Computed values

DD-PBE0 run on K2NiH4 [I4/mmm], +1.5% shear strain between [001] and [100] finished: computed smallest valence-to-conduction band gap at the same k-point = 4.719 eV
LDA (VWN) run on YSF [P4/nmm], on the lattice of NdSF finished: computed smallest valence-to-conduction band gap at the same k-point = 1.323 eV
DFT-r2SCAN run on half-Heusler GeNiTi, uniaxially strained by +2.4% along [111] finished: computed smallest valence-to-conduction band gap at the same k-point = 1.509 eV
DFT (LDA) run on C₂H₆S₆ [P2₁/c, monoclinic] finished: computed smallest valence-to-conduction band gap at the same k-point = 0.754 eV
HSE06+D3(BJ) run on C16F8I2 [P21/c], at 6 GPa finished: computed smallest valence-to-conduction band gap at the same k-point = 2.640 eV
DFT-HSE06 run on Ag₂GaGeO₆Y [C2, monoclinic] finished: computed smallest valence-to-conduction band gap at the same k-point = 2.889 eV, hole effective mass (harmonic mean over directions) = 1.498 m_e
DFT-HSE06 run on AlBi₂GaN₅Sc [Cm, monoclinic] finished: computed smallest valence-to-conduction band gap at the same k-point = 1.018 eV, hole effective mass (harmonic mean over directions) = 0.638 m_e
DFT-HSE06 run on ε-In₂S₃, uniaxially strained by -0.75% along [0001] finished: computed smallest valence-to-conduction band gap at the same k-point = 1.749 eV, hole effective mass (harmonic mean over directions) = 0.677 m_e, strain energy Es = 0.384 meV atom⁻¹, uniaxial stress (+ tensile, − compressive) = -0.697 GPa; vs observed: unstrained In2S3 (β, I41/amd): smallest direct gap = 2.03 eV (300 K, optical)
r2SCAN0 run on beta-GaS [P63/mmc], +0.75% uniaxial strain along [11-20] finished: computed smallest valence-to-conduction band gap at the same k-point = 3.686 eV; vs observed: unstrained GaS (P63/mmc): smallest direct gap = 2.83 eV (single crystal, 298 K, peak position, possibly excitonic, reflection peak)
HSE03 run on Pb₃S₂Sn₃Te₄ [Pm, monoclinic], uniaxially strained by +1% along [100] finished: computed smallest valence-to-conduction band gap at the same k-point = 0.240 eV
GW (G₀W₀@PBE) run on KSbSn [P6₃mc, hexagonal] finished: computed smallest valence-to-conduction band gap at the same k-point = 0.438 eV
PBEsol+D3 run on monoclinic CaGe₂O₅, biaxially strained by -2.4% in the (100) plane finished: computed smallest valence-to-conduction band gap at the same k-point = 3.091 eV
DFT-PBEsol run on GaO₆Y₃ [Cmc2₁, orthorhombic], biaxially strained by -1% in the (001) plane finished: computed smallest valence-to-conduction band gap at the same k-point = 3.977 eV; vs observed: unstrained GaO6Y3 (Cmc21): band gap = 5.49 eV (powder, UV-visible absorption)
DFT-r2SCAN run on BiSbO2Se [Cmmm], -1.5% biaxial strain in the (001) plane (remark: doubtful: the gap is so narrow that the bands may be crossed or inverted) finished: computed smallest valence-to-conduction band gap at the same k-point = 1.255 eV
DFT-HSE06 run on CaCdNb₄O₁₂ [C2/m, monoclinic] finished: computed smallest valence-to-conduction band gap at the same k-point = 4.919 eV
DFT-HSE06 run on CuLaS₃Sr [Cmcm, orthorhombic], uniaxially strained by +1.6% along [010] finished: computed smallest valence-to-conduction band gap at the same k-point = 2.553 eV; vs observed: unstrained CuLaS3Sr (alloy, Pnma): band gap = 1.86 eV (diffuse reflectance)